Simulation summary

| compound | symmetry | system | method | atomic volume [A^3/atom] | experiment |
|---|---|---|---|---|---|
| α-GeTe | R3m | (0001) biaxial strain, ε = +1.5% | GGA-PBEsol | 27 | unstrained GeTe (Fm-3m): volume 26.81 Å³/atom (diffraction) |